Computed values

Cd2Hg2SeTe3 in Pmm2 / Stillinger-Weber (force field) / bulk modulus 45 GPa
V3Al2N in P4132 / PET-OMat-S (machine-learned potential) / bulk modulus 186 GPa
C4Mg3Ru in Immm, no. 71 / MACE-MPA-0 (machine-learned potential) / bulk modulus 106 GPa
Al2As4BGa in P3m1, no. 156 / SevenNet-0 (machine-learned potential) / bulk modulus 67 GPa
NaAgNb2O6 in R3 / MACE-MPA-0 (machine-learned potential) / bulk modulus 105 GPa
ZrTiO4 in I-4m2 / rigid-ion Morse (force field) / bulk modulus 194 GPa; vs experiment: ZrTiO4 (columbite-type (alpha-PbO2), disordered cations, Pbcn): bulk modulus = 144 GPa (ceramic, 300 K, high-pressure x-ray diffraction)
Cd2Te3Zn in P3m1, no. 156 / r²SCAN / bulk modulus 43 GPa
HgSTe2Zn2 in P3m1, no. 156 / GGA-PBE / bulk modulus 43 GPa
CNNbTa in P31m, no. 157 / PET-OMAD-S (machine-learned potential) / bulk modulus 286 GPa
Cd2SeTe in R3m / DFT-LDA / bulk modulus 50 GPa
ScAlO3 in R3c / GGA-PBEsol / bulk modulus 190 GPa; vs experiment: ScAlO3 (orthorhombic perovskite, Pnma): bulk modulus = 218 GPa (298 K)
PtSi2Ti in Pm, no. 6 / PET-OMAD-S (machine-learned potential) / bulk modulus 153 GPa
PdW6Zn in P4/mmm, no. 123 / PET-OMAD-S (machine-learned potential) / bulk modulus 286 GPa
rock-salt zirconium nitride in Fm-3m, no. 225 / optB88-vdW / bulk modulus 254 GPa; vs experiment: bulk modulus = 248 GPa
Al4AsPSb2 in R3m, no. 160 / SevenNet-l3i5 (machine-learned potential) / bulk modulus 57 GPa
H2Sn in Fm-3m, no. 225 / GGA-PBE / bulk modulus 38 GPa
L12-ordered AuNi3 / EAM (force field) / bulk modulus 146 GPa
gallium(III) oxide in R-3, no. 148 / CHGNet 0.3.0 (machine-learned potential) / bulk modulus 136 GPa; vs experiment: Ga2O3 (β, C2/m): bulk modulus = 202 GPa
Ag3CoCu2In6 in P2/m, no. 10 / PET-OMat-S (machine-learned potential) / bulk modulus 69 GPa
Ca3MnO4 in Pm-3m, no. 221 / MACE-MPA-0 (machine-learned potential) / bulk modulus 112 GPa
F2S2SrZr in P4mm, no. 99 / SevenNet-0 (machine-learned potential) / bulk modulus 100 GPa
AgAlCu2 in R3m, no. 160 / EAM (force field) / bulk modulus 115 GPa
AgMgNa4 in I422, no. 97 / PET-OMAD-S (machine-learned potential) / bulk modulus 15 GPa
AsGa4PSb2 in P3m1, no. 156, cell parameters taken from In4PAsSb2 / GGA-PBEsol / bulk modulus 18 GPa